* HgTe5Zn4 (I-4m2): PBEsol volume 29.1 Å³ per atom
* Hf2B (R-3m): HSE12s volume 16.4 Å³ per atom
* AlHgSbTe (R3m): LDA volume 30.9 Å³ per atom
* Nb3Ti3Ge2Si (P-62m): LDA volume 15.5 Å³ per atom
* CaMg2Pt4Y3 (C2): HSE06 volume 21.7 Å³ per atom
* Br2CsFSn (P21/m), external pressure of 3 GPa: HSE03+SOC volume 28.3 Å³ per atom
* Mo3WN8 (P-6m2): r2SCAN volume 9.5 Å³ per atom
* Ag2AsPSr2 (P-6m2): optB86b-vdW volume 23.8 Å³ per atom
* Hg2SSe (I-42d): r²SCANh volume 27.6 Å³ per atom
* AlInLaY (F-43m): MS2 volume 26.6 Å³ per atom
* zircon-type LuVO4 (I41/amd), at 6 GPa: r2SCAN volume 12.3 Å³ per atom [measured: LuVO4 (I41/amd) at ambient pressure: volume = 12.80 Å³/atom (298 K, diffraction)]
* HfPd2Si4Ta3 (Cm): BEEF-vdW volume 15.6 Å³ per atom
* Hg3SSe2 (Cc): Stillinger-Weber (force field) volume 27.1 Å³ per atom
* B2NP (P3m1), +2% biaxial strain parallel to (10-10): PET-OMAD-S (machine-learned potential) volume 8.9 Å³ per atom
* GaLi2Mg (Fm-3m): HSE12s volume 16.7 Å³ per atom
* As3BGa2 (P3m1): PBEsol volume 19.5 Å³ per atom